LDA gives the (110) face of TiIrCoSi in F-43m, No. 216 (d<sub>slab</sub> = 6.3 Å) (remark: not the ground state; doubtful: it includes the strain energy of another functional's geometry) a surface energy of 1.89 J/m2.

PET-MAD-S 1.6 (machine-learned potential) predicts that the (110) face of TiPdZn<sub>2</sub> in F-43m, No. 216 (d<sub>slab</sub> = 8.6 Å) has a surface energy of 1.62 J/m2.

r2SCAN predicts that In<sub>2</sub>Al<sub>4</sub>N<sub>3</sub>P<sub>3</sub> in Cm, No. 8 has a ΔH<sub>f</sub> of -0.42 eV atom⁻¹.

r2SCAN gives a Cu dopant on a Fe site in Mn<sub>2</sub>FeNi in P4/mmm, No. 123 (substituted fraction x = 1/8) (remark: doubtful) an energy of substitution of -0.05 eV.

BEEF-vdW predicts that Ta<sub>2</sub>RuCoSi<sub>2</sub> in R-3m, No. 166 has an electronic DOS in a window of about ±0.2 eV centered on the Fermi energy of 0.816 states/eV per atom.

HSE06 predicts that La<sub>2</sub>Ni<sub>2</sub>Zn in Immm, No. 71 (remark: doubtful: it includes the strain energy of another functional's geometry) has a ΔH<sub>f</sub> of -0.34 eV atom⁻¹.

LDA predicts that a two-dimensional (2D) nanosheet of ordered HfS<sub>1.5</sub>Se<sub>0.5</sub> in P-3m1, No. 164 (2-layer slab) has a calculated direct gap E<sub>g</sub>,dir of 0.687 eV.

Stillinger-Weber (force field) predicts that Cd<sub>2</sub>ZnHg<sub>3</sub>S<sub>5</sub>Te in P1, No. 1 has a bulk modulus K of 64 GPa.

HSE12 predicts that a Te dopant on a S site (next to 3 Pt) in Sn<sub>2</sub>Pt<sub>3</sub>S<sub>2</sub>Se<sub>8</sub> in P3m1, No. 156 (substituted fraction x = 1/6) has an electronic DOS in a window of about ±0.4 eV centered on the Fermi energy of 0.051 states/eV per atom.

HSE06 predicts that the (100) surface of LaIrGeN in P4/nmm (10.1 Å film) has an electronic DOS in a window of about ±0.2 eV centered on the Fermi energy of 0.257 states/eV per atom.

r2SCAN predicts that the (001) face of LuBiO<sub>4</sub> in P2/c, No. 13 (d<sub>slab</sub> = 10.8 Å) has a surface energy of 1.20 J/m2.

DD-r2SCANH gives a neutral vacant Cr site (site 1 of 2) in SrCaCr<sub>2</sub>O<sub>8</sub> in I-4m2, No. 119 (36 atoms/cell) a calculated largest gap near E<sub>F</sub> of 3.540 eV, a calculated E<sub>gap</sub> (HOMO-LUMO) of 3.540 eV, a total magnetization of the cell of 6 μ_B and a largest local spin magnetic moment μ<sub>spin</sub> of 1.329 μ_B.

HISS predicts that Ag3AsO4 in P-1 has a calculated largest gap near E<sub>F</sub> of 2.028 eV and a calculated E<sub>gap</sub> (HOMO-LUMO) of 2.028 eV. As measured, Ag3AsO4 (P-43n) has a band gap of 1.6 eV (powder).

r2SCAN+D3(BJ) gives the (010) face of orthorhombic Ti<sub>3</sub>Sn (d<sub>slab</sub> = 10.4 Å) an electronic DOS in a window of about ±0.2 eV centered on the Fermi energy of 1.261 states/eV per atom.

r2SCAN+rVV10 gives PtNi<sub>2</sub>Si<sub>3</sub> in R3m, No. 160 an electronic DOS in a window of about ±0.2 eV centered on the Fermi energy of 0.399 states/eV per atom.

r2SCAN gives As substituting for Se (5-fold site) in MnSe in Amm2 (1 in 12) a calculated largest gap near E<sub>F</sub> of 0.905 eV and a calculated E<sub>gap</sub> (HOMO-LUMO) of 0.000 eV. As measured, undoped MnSe (NaCl type, Fm-3m) has a band gap of 2.5 eV.